Calculated properties

HLaS (space group #194) / HSE / theoretical minimum vertical band gap 3.145 eV / reciprocal of the direction-averaged inverse hole effective mass 0.606 m0
AuCu4Lu (space group #216) / mBEEF / volume per atom 14 Å3/atom
MgO4Ru (space group #30) / SevenNet-0 (machine-learned potential) / volume per atom 11 Å3/atom
pyrite-type O2Si (space group #205), under an applied pressure of 6 GPa / GGA-PBEsol / volume per atom 7 Å3/atom [measured: O2Si (P3221) at ambient pressure: volume = 12.55 Å³/atom (diffraction)]
InAl3P3Sb (space group Pmm2), +3% biaxial strain in the (001) plane, other dimensions held / GGA-PBEsol / elastic strain energy 19.56 meV per atom / ⟨σ∥⟩ (tension positive) 4.293 GPa
Rb2O (space group P42/mnm) / GGA-PBEsol / theoretical minimum vertical band gap 0.355 eV
Ag3Au2 (space group #166), at the lattice parameters of Ni2Ag3 / HSE / softest optical mode frequency at q = 0 (negative if unstable) 44.54 1/cm
Al2O8PSb (space group #65) / r²SCAN / enthalpy of formation -2.4 eV/atom
CuNi2Zr (space group #123) / OFR2 / enthalpy of formation -0.2 eV/atom
ScYSe3 (space group P21/m) / HSE / theoretical band gap 1.9 eV
IrRhRuW (space group #47) / mBEEF / volume per atom 14 Å3/atom
AlB2InP2Sb2 (space group #25) / r²SCAN / mass density 4.869 g/cm^3 / average nearest-neighbour interatomic distance 2.194 Å / lattice constant a 3.306 Å / b-axis length 8.215 Å / unit cell dimension c 5.888 Å / mean bond length at the P site for 2-fold coordination 1.973 Å